Simulation summary

At the revPBE level, C15 Laves phase CeIr₂ shows a spin moment of Ce of 0.00 μB.
At the vdW-DF-cx level, CeAl2 [Fd-3m] shows a spin moment of Ce of 0.74 μB. Measurements on it find an ordered moment of 0.63 μB (for Ce, site-averaged ordered moment).
According to revTPSS, CeN [Fm-3m] has a spin moment of Ce of 0.25 μB.
According to rVV10, CeNi2Al3 [P6/mmm] has a spin moment of Ce of 0.00 μB.
According to RPBE, CeWO₄Cl [Pc, No. 7] has a spin moment of Ce of 0.93 μB.
According to revPBE+D3, cerium tetraboride [P4/mbm, No. 127] has a spin moment of Ce of 0.00 μB.
According to RPBE, CeRhIn₅ [P4/mmm, No. 123] has a spin moment of Ce of 0.82 μB. In experiments on it, the ordered moment is 0.54 μB (tetragonal HoCoGa5-type, single crystal, for Ce, 1.5 K, unpolarized single-crystal neutron diffraction).
According to r2SCAN+D3, CeSn₃ [Pm-3m, No. 221] has a spin moment of Ce of 0.96 μB.
According to vdW-DF3-opt2, Ce₃Pd₃Bi₄ [I-43d, No. 220] has a spin moment of Ce of 0.00 μB.
At the rVV10 level, CeCu₂Si₂ [I4/mmm, No. 139] shows a spin moment of Ce of 0.00 μB. As measured, CeCu2Si2 (I4/mmm) has an ordered moment of 0.1 μB (ThCr2Si2 type, for Ce, incommensurate spin-density-wave order, neutron diffraction).
According to HSE06 hybrid DFT, cerium vanadate [I4₁/amd, No. 141] has a spin moment of Ce of 0.95 μB.
According to rVV10, CaC2-type cerium dicarbide has a spin moment of Ce of 0.00 μB. As measured, it has an ordered moment of 1.74 μB (for Ce, at 5 K, by neutron diffraction, on a powder).
At the PBE+D3 level, Ce₁₅B₈N₂₅ [R-3c, No. 167] shows a spin moment of Ce of 0.09 μB.
According to BLYP, CeNiC₂ [Amm2, No. 38] has a spin moment of Ce of 0.68 μB. As measured, it has an ordered moment of 0.25 μB (orthorhombic CeNiC2 type, for Ce, neutron diffraction).
According to BLYP, CeOs₄P₁₂ [Im-3, No. 204] has a spin moment of Ce of 0.00 μB.
According to B3LYP, rock-salt cerium monosulfide has a spin moment of Ce of 1.04 μB. As measured, CeS (Fm-3m) has an ordered moment of 0.57 μB (cubic, for Ce, 4.2 K).